tetragonal RbGaF4 (P4/mbm) was studied in r2SCAN+rVV10, where its volume equals 14.4 Å³/atom.

orthorhombic Li2ZnGeO4 (lithium zinc orthogermanate) (Pmn21) was studied in r²SCAN, where its hole mass in the heaviest direction equals 6.26 mₑ, its holes' distance to the next band at their edge equals 0.01 eV, its electrons' least distance to the next band, among the states near their edge equals 2.92 eV and its holes' least distance to the next band, among the states near their edge equals 0.00 eV.

Within r2SCAN+rVV10, monoclinic MgAl2S4 (magnesium thioaluminate) (C2/m) is found to have a volume of 17.8 Å³/atom. Experiment gives MgAl2S4 (Pnma) a volume of 19.10 Å³/atom (diffraction).

Within r2SCAN+rVV10, triclinic LiBr3·2H2O (P1) is found to have a volume of 16.6 Å³/atom.

Within r²SCAN, CuAu-ordered Ga2SbAs (P-4m2) is found to have an electronic permittivity by r2SCAN of 14.96.

Within LDA, rhombohedral MoBe4C3 (R-3m) is found to have a depth of absorption at 30.4 nm by TDDFT of 14.7 nm, a depth of absorption at 58.4 nm by TDDFT of 7.8 nm, a reflectance at 30.4 nm by TDDFT of 1.25 % and a reflectance at 58.4 nm by TDDFT of 33.0 %.

rhombohedral NiSnF6 (R-3) was studied in derived from harmonic phonons (r2SCAN+U, with PBE+U's Born charges), where its harmonic heat capacity per volume at 298 K by r2SCAN+U equals 2.64 MJ/(m³·K).

Within HSE06, orthorhombic NbNS (Pmmn) is found to have a computed band gap of 1.07 eV.

Within r2SCAN+rVV10, Ti3TaC2N2 (R-3m) is found to have a density of 7.80 g/cm³, an energy above competing phases of 20 meV/atom, a cohesive energy of 7.48 eV/atom and a states at Fermi level of 0.35 per eV per atom.

tetragonal palladous oxide was studied in HSE06, where its net magnetic moment equals 0.00 μB/atom.

Within G0W0 with spin-orbit coupling, cubic PtSnS (P213) is found to have a computed band gap of 1.13 eV.

Within r2SCAN, from the Fermi surface, rhombohedral SrSn3 (R-3m) is found to have a mean plasma frequency of 3.35 eV.

ScNi (Pm-3m) was studied in r²SCAN, where its phonon-limited resistivity at 300 K equals 8.3 μΩ cm.

tetragonal ErOI (P4/nmm) was studied in r2SCAN+rVV10, where its volume equals 22.9 Å³/atom.

tetragonal SrRh2Si2 (I4/mmm) was studied in r²SCAN, where its phonon-limited resistivity at 300 K along the best direction in r2SCAN equals 12.93 μΩ cm, its ratio of the highest to the lowest resistivity by direction in r2SCAN equals 1.46, its phonon-limited resistivity at 77 K by Ziman's formula in r2SCAN equals 2.37 μΩ cm, its rise of the phonon-limited resistivity with temperature at 300 K in r2SCAN equals 0.377 % per K, its Drude lifetime of the electrons at 300 K in r2SCAN equals 16.4 fs and its plasma energy in r2SCAN equals 4.27 eV.

rhombohedral GePBr7 (R3m) was studied in r2SCAN+rVV10, where its volume equals 37.1 Å³/atom.

Within r2SCAN, for the best-conducting or the mean polarisation, trigonal Mo3Ir4Sn8 (P-3m1) (remark: above a zero of ε1 at 1.47 eV that is too damped to count) is found to have an energy of the lowest plasmon for the best-conducting or the mean polarisation of 18.07 eV.

Within r²SCAN, triclinic YMg3Al5Si3N12 (P1) is found to have a static dielectric constant of 9.6.

monoclinic RbTaOCl4 (C2) was studied in r2SCAN+rVV10, where its formation energy equals -2.19 eV/atom.

Within r2SCAN+rVV10, hexagonal BiBr (bismuth(I) bromide) (P63/mmc) is found to have a net magnetic moment of 0.00 μB/atom.

tetragonal Ba2ZrTiO6 (P4mm) was studied in r²SCAN, where its electronic permittivity equals 4.83, its lowest optical vibration at Γ equals 90 cm⁻¹, its highest vibration at Γ, with the longitudinal shift equals 756 cm⁻¹ and its mean frequency of the polar vibrations equals 160 cm⁻¹.

Within the Bethe-Salpeter equation (on r2SCAN's bands), beta-selenious anhydride is found to have a binding energy of the lowest singlet exciton by the Bethe-Salpeter equation of 1.246 eV, a height of the first bright exciton above the lowest singlet of 0.000 meV, a separation of the lowest singlet from the first that isn't dark of 0.000 meV, a total oscillator strength of the first bright exciton of 3.61 per nm³, a best-polarised oscillator strength of the first bright exciton of 10.8 per nm³ and a height of the lowest singlet exciton above the lowest triplet of 481.5 meV.

Within r2SCAN+rVV10, orthorhombic Cs3PtGe4 (Pmmn) is found to have a formation energy of -0.33 eV/atom.

cubic PbHfF6 (Fm-3m) was studied in r²SCAN, where its density equals 4.68 g/cm³, its energy above competing phases equals 61 meV/atom and its cohesive energy equals 5.29 eV/atom.